| compound | space group | system | theory | computed direct gap Eg,dir [eV] | lab value |
|---|---|---|---|---|---|
| HgMgSe4Zn2 | P-4m2, No. 115 | (001) biaxial strain, ε∥ = -4.5%, ε⊥ = 0 | r2SCAN50 | 4.337 | - |
| HNaSe | R3m, No. 160 | - | r2SCAN | 3.179 | - |
| CsInS2 | I-4m2, No. 119 | - | SG4 | 1.749 | - |
| MgO | P3m1 | on the lattice of ZnO | HSE06 | 5.245 | unstrained MgO (rocksalt, Fm-3m): band gap = 7.77 eV (300 K) |
| CuAl2AsSe2 | I-4m2 | - | GW (G₀W₀@r2SCAN) | 1.537 | - |
| Pb4SSe2Te | P2/m | - | PBEsol | 0.155 | - |
| As2BGa | P3m1, No. 156 | (0001) biaxial strain, ε∥ = +2.4%, ε⊥ = 0 | HSE06 | 0.667 | - |
| TlSe-type InTe2Tl | - | at p = 6 GPa | HSE06 | 0.523 | - |
| rutile-type H2Mg | - | at p = 4.5 GPa | PBEsol | 4.609 | - |
| S6SnTi2 | P-3m1, No. 164 | - | HSE06 | 1.316 | - |
| NaAlTe2 | C2 | - | HSE06 | 3.281 | - |
| InN4Sc2Y | P4mm, No. 99 | - | MGGAC | 1.033 | - |
| Al2BAs2Sb | Imm2 | on the lattice of Ga2BAs2Sb | HSE06 | 2.075 | - |
| Pb2SeTe | P4/nmm, No. 129 | - | HSE06 | 0.811 | PbSe0.5Te0.5 (alloy, Fm-3m): band gap = 0.3 eV (300 K, optical gap) |
| BrFSn | C2/m, No. 12 | - | DD-PBE0 | 3.507 | - |
| cubic diamond (C) | - | +4.5% [110]/[001] shear strain | DD-r2SCANH | 6.373 | unstrained C (Fd-3m): smallest direct gap = 7.3 eV (ultraviolet reflectance with Kramers-Kronig analysis) |